DFT results

Compound; Space group; System; Theory; Result; expt.
Mn2Au3Zn; Cmmm; -; r²SCAN; "3d orbital population per Mn atom (occupied states) 5.5; occupied Mn 3d band center relative to the Fermi level -3.52 eV; 5d orbital population per Au atom (occupied states) 9.7; occupied Au 5d band center relative to the Fermi level -5.14 eV; 3d orbital population per Zn atom (occupied states) 10; occupied Zn 3d band center relative to the Fermi level -7.81 eV"; -
CoRuIr2; I4/mmm; -; r²SCAN; "interband contribution to ε2 at 3 eV 21; interband contribution to ε2 at 5 eV 7.4"; -
L21 CeAu2In; -; -; r²SCAN; "interband contribution to ε2 at 0.5 eV 103; interband contribution to ε2 at 0.75 eV 63; interband contribution to ε2 at 1 eV 36; interband contribution to ε2 at 1.25 eV 34; interband contribution to ε2 at 1.5 eV 21; interband contribution to ε2 at 2 eV 9.7"; -
Bi2ZnSe4; C2/m; -; r²SCAN+rVV10; "6s orbital population per Bi atom (occupied states) 2.0; occupied Bi 6s band centre relative to the VBM -10.28 eV; 6p orbital population per Bi atom (occupied states) 2.3; 3d orbital population per Zn atom (occupied states) 10; occupied Zn 3d band centre relative to the VBM -6.66 eV; 4p orbital population per Se atom (occupied states) 4.7"; -
Ni8Pt6Al; P-1; -; r²SCAN; magnetization M 0.51 μB per atom; -
Rb3LaPu2Se6; C2/m; -; r²SCAN+rVV10 shifted to the HSE06 gap; "theoretical offset of the absorption onset above the band gap 0.48 eV; direct absorption onset at α = 10 μm⁻¹ 3.67 eV; 589 nm absorption coefficient due to k-conserving transitions 0.00 per μm; limiting efficiency of a 0.5-micrometre-thick solar cell based on the direct absorption spectrum 9.3 %"; -
RhPtCu; P3m1; -; r²SCAN; "Fermi-level DOS projected onto Rh 4d orbitals (per eV per Rh atom) 1.61; Fermi-level DOS projected onto Pt 5d orbitals (per eV per Pt atom) 0.68; Fermi-level DOS projected onto Cu 3d orbitals (per eV per Cu atom) 0.23"; -
Ba2TiS4; Pnma; -; r²SCAN+rVV10; "electron density-of-states effective mass 1.2 m₀; NC (300 K) 3.1e+19 cm^-3; spacing of the two lowest CBs 0.09 eV; hole effective mass mh* 1.2 m₀; valence-band density-of-states effective mass 1.4 m₀; effective density of states in the valence band at room temperature 4.4e+19 cm^-3"; -
Tl4AtBr3; Cmmm; -; r²SCAN shifted to the HSE06 gap with spin–orbit coupling; "theoretical offset of the absorption onset above the band gap 0.20 eV; direct absorption onset at α = 10 μm⁻¹ 2.74 eV; 589 nm absorption coefficient due to k-conserving transitions 1.7 per μm; limiting efficiency of a 0.5-micrometre-thick solar cell based on the direct absorption spectrum 20.8 %"; -
Er2HfS5; Pnma; -; r²SCAN; splitting of the top two valence bands 0.09 eV; -
Na4PbGe2S6; C2; -; r²SCAN shifted to the HSE06 gap; "refractive index at 589 nm normal to the ab plane 2.40; index of refraction for b-polarized light (589 nm) 2.46; RI at 589 nm (along a) 2.46"; -
Mg2CuAu4Sn; R-3m; -; r²SCAN; "hyperbolic bandwidth 0.00 eV; average interband dielectric loss factor ε″ over the 800–2500 nm band 43"; -
Ni5AuAl6; Cmmm; -; r²SCAN; volume 12.5 Å³ per atom; -
C6H8ClN3O2; P21/c; -; r²SCAN+rVV10; volume 9.5 Å³ per atom; volume 10.38 Å³/atom (298 K, diffraction)
C14H13CuN5O2; P-1; -; r²SCAN+rVV10; effective mass of electrons along the crystallographic b axis 29 m₀; -
CaSbSe2F; P4/nmm; 121Sb nuclear gamma resonance (NGR) spectrum; r²SCAN+rVV10; "isomeric shift of Sb referred to InSb -5.61 mm/s; Sb quadrupole coupling constant 6.00 mm/s; electric field gradient Vzz at Sb -13.7 ×10²¹ V/m²; quadrupole asymmetry parameter for antimony 0.00"; -